Simulation summary

At the PBEsol level, Ge3HfO8 [Immm, No. 71] (under uniaxial strain of +0.75% in the [010] direction) shows an atomic volume of 10.3 Å^3/atom. According to PET-OMat-S (machine-learned potential), SiGe [P2_1, No. 4] has an atomic volume of 19.8 Å^3/atom. At the Stillinger-Weber (force field) level, Hg2ZnCdTe4 [P-42m, No. 111] (under uniaxial strain of +1% in the [001] direction) shows an atomic volume of 32.5 Å^3/atom. According to EAM (force field), L10 PdFe has an atomic volume of 13.4 Å^3/atom. According to PBEsol, Ga2O3 [P-4m2, No. 115] has an atomic volume of 11.3 Å^3/atom. Measurements on Ga2O3 (C2/m) find a volume of 10.44 Å³/atom (273 K, diffraction). At the PET-MAD-S 1.6 (machine-learned potential) level, GeSi3O8 [C2] shows an atomic volume of 14.4 Å^3/atom. According to r2SCAN, In2GaAl3N6 [P3m1] (at 10 GPa) has an atomic volume of 11.6 Å^3/atom. According to MACE-MPA-0 (machine-learned potential), NbTi2Zr2N5 [Immm, No. 71] (biaxial ε∥ = -1.5%, (100) plane) has an atomic volume of 10.9 Å^3/atom. At the r2SCAN level, gray selenium (Se) (remark: doubtful: it relaxed to a cell whose proportions differ from the given one's by over 8%) shows an atomic volume of 29.0 Å^3/atom. Experiment gives Se (P3221) a volume of 27.26 Å³/atom (diffraction). According to PBE, Co4Nb3B7 [Cmcm, No. 63] has an atomic volume of 9.4 Å^3/atom. Experiment gives Co4Nb3B7 (Cmcm) a volume of 9.40 Å³/atom (diffraction). According to PET-OMat-S (machine-learned potential), HfSi5C6 [P3m1] has an atomic volume of 11.4 Å^3/atom. According to r2SCAN, HgNBr [P2_1/c, No. 14] (at p = 4 GPa) has an atomic volume of 24.1 Å^3/atom. According to PBEsol, LiMgIn2 [F-43m] has an atomic volume of 21.9 Å^3/atom. According to MACE-MPA-0 (machine-learned potential), chalcopyrite SnCdP2 has an atomic volume of 26.3 Å^3/atom. According to PBEsol, CoCuRh4O8 [F-43m] has an atomic volume of 10.8 Å^3/atom. According to PBEsol, NiPdCoMn [Pmm2, No. 25] (biaxial ε∥ = +3%, (001) plane) has an atomic volume of 12.7 Å^3/atom. According to SevenNet-l3i5 (machine-learned potential), WCu2O4 [Fd-3m, No. 227] has an atomic volume of 12.0 Å^3/atom. Experiment gives WCu2O4 (P1) a volume of 12.58 Å³/atom (diffraction). At the Stillinger-Weber (force field) level, 6H-ZnS (under uniaxial strain of -3% in the [0001] direction) shows an atomic volume of 19.7 Å^3/atom. Measurements on unstrained ZnS (4-layer polytype, P63mc) find a volume of 19.81 Å³/atom (diffraction). At the MACE-MPA-0 (machine-learned potential) level, LiICl2 [R-3m, No. 166] shows an atomic volume of 33.2 Å^3/atom. At the PBE level, CaSrTi2O6 [Pmm2] (+1.5% uniaxial strain along [100]) shows an atomic volume of 12.3 Å^3/atom. According to PBE, CaZn2 [P6/mmm] (+1% biaxial strain in the (0001) plane) has an atomic volume of 22.1 Å^3/atom. According to PBE, MnTe [Fm-3m] (+1.5% biaxial strain in the (111) plane) (remark: not the ground state) has an atomic volume of 25.4 Å^3/atom. In the lab, unstrained MnTe (P63/mmc) shows a volume of 25.70 Å³/atom (300 K, diffraction). At the PBE level, Sm4FeNi2Si8 [Pmm2] shows an atomic volume of 17.8 Å^3/atom. At the PBE level, InCsOS [Pmm2, No. 25] (at p = 1.5 GPa) shows an atomic volume of 26.8 Å^3/atom.